Q: What does r2SCAN+rVV10 give for Ba4Pu2HfO10 (barium plutonium hafnium oxide) (#14)?
A: The volume is 16.6 Å^3/atom.

Q: What does HSE06 give for SnO5S (#62)?
A: The volume is 13.2 Å^3/atom.

Q: What does r²SCAN give for BaLa2Sb2 (barium lanthanum antimonide) (#127)?
A: The volume is 35.5 Å^3/atom.

Task: estimate the r²SCAN result for Al8Mg8LaSrBaCsN16 (#82).
Answer: volume 12.8 Å^3/atom

Q: What does r2SCAN+rVV10 give for Ba5W4O15 (barium tungsten oxide) (#166)?
A: The volume is 14.3 Å^3/atom.

Task: estimate the r2SCANh result for Sr4ZrTi3O12 (strontium zirconium titanium oxide) (#47).
Answer: volume 12.4 Å^3/atom

Q: What does r²SCAN give for Ce8ThC9 (cerium thorium carbide) (#139)?
A: The volume is 17.7 Å^3/atom.

Q: What does r²SCAN give for NbZrNaSi2As2 (#25) (non-spin-polarized)?
A: The volume is 19.8 Å^3/atom.

Task: estimate the r2SCAN+rVV10 result for ZnAl2S4 (Fd-3m).
Answer: volume 17.8 Å^3/atom
Measurements on ZnAl2S4 (Fd-3m) find a volume of 17.88 Å³/atom (diffraction).

Q: What does r2SCAN+rVV10 give for TiTa2Co3Si2P (Imm2)?
A: The volume is 14.1 Å^3/atom.

Task: estimate the r²SCAN result for Ta3SnB (tantalum tin boride) (#63).
Answer: volume 16.2 Å^3/atom

Task: estimate the r2SCAN+rVV10 result for La3BiTe3 (lanthanum bismuth telluride) (#161).
Answer: volume 32.7 Å^3/atom

Q: What does HSE06+D3 give for CaHg2Cd2O4(OH)Cl (R-3m)?
A: The volume is 16.0 Å^3/atom.

Task: estimate the r²SCAN result for Ba4Y2Cu5FeO14 (Cmmm).
Answer: volume 13.3 Å^3/atom

Task: estimate the r²SCAN result for Hf10C6As5 (#187).
Answer: volume 15.5 Å^3/atom

Q: What does r2SCAN+U give for Cs7Mo3O13 (P-1)?
A: The volume is 24.1 Å^3/atom.

Q: What does r2SCAN+rVV10 give for 4H-InN?
A: The volume is 15.5 Å^3/atom.

Q: What does r²SCAN give for PbO (lead oxide) (#63)?
A: The volume is 24.7 Å^3/atom.
In experiments on PbO (P4/nmm), the volume is 19.67 Å³/atom (182 K, diffraction).

Task: estimate the r²SCAN result for Mn2C (manganese carbide) (#141).
Answer: volume 11.6 Å^3/atom

Task: estimate the r2SCAN+U result for Fe8TiO14 (iron titanium oxide) (#146).
Answer: volume 10.3 Å^3/atom

Task: estimate the r²SCAN result for RbInTe2 (rubidium indium telluride) (#140).
Answer: volume 37.4 Å^3/atom

Task: estimate the r²SCAN result for CaScPd6 (P4/mmm).
Answer: volume 16.4 Å^3/atom

Task: estimate the r2SCAN+rVV10 result for YI (yttrium iodide) (#129).
Answer: volume 33.7 Å^3/atom

Task: estimate the r²SCAN result for the W-Co compound WCo5 (#194).
Answer: volume 11.2 Å^3/atom